Simulation summary

TiMo₃N₄ (space group P2/m), ε_biax = +3% in the (001) plane
functional: PBEsol
mean atomic volume: 10.1 Å3/atom

NbWMo₂Si₂Ge₆ (space group Imm2)
functional: MACE-MPA-0 (machine-learned potential)
mean atomic volume: 15.2 Å3/atom

Cs₃InF₆ (space group Fm3̄m)
functional: SCAN+rVV10
mean atomic volume: 22.4 Å3/atom

Pt₂S₂SeTe (space group P2₁/m), pressure: 2 GPa
functional: rev-vdW-DF2
mean atomic volume: 19.8 Å3/atom

SrBi₂O₆ (space group P3̄1m), pressure: 7.5 GPa
functional: MACE-MPA-0 (machine-learned potential)
mean atomic volume: 15.2 Å3/atom
observed: SrBi2O6 (P-31m) at ambient pressure: volume 15.77 Å³/atom (diffraction)

ScAgSe₂ (space group P3̄m1), ε_biax = +0.75% in the (101̄0) plane
functional: HSE06
mean atomic volume: 22.1 Å3/atom

As₃N₅ (space group C2/c), pressure: 15 GPa
functional: r2SCAN
mean atomic volume: 11.8 Å3/atom

CrFeB4 (space group P6/mmm)
functional: PET-OMat-S (machine-learned potential)
mean atomic volume: 7.4 Å3/atom

K₄Li₂AlGaP₄ (space group I222), pressure: 2 GPa
functional: PET-MAD-S 1.6 (machine-learned potential)
mean atomic volume: 21.7 Å3/atom

D0a TaNi₃, +1% strain applied along the [100] axis
functional: PBEsol
mean atomic volume: 11.9 Å3/atom
observed: unstrained TaNi3 (Pmmn): volume 12.22 Å³/atom (diffraction)

Hg₃ZnS₂Se₂ (space group Cmm2), -3% strain applied along the [100] axis
functional: Stillinger-Weber (force field)
mean atomic volume: 25.0 Å3/atom

Mo₄ZrN₄ (space group I4/m)
functional: PET-OMat-S (machine-learned potential)
mean atomic volume: 11.2 Å3/atom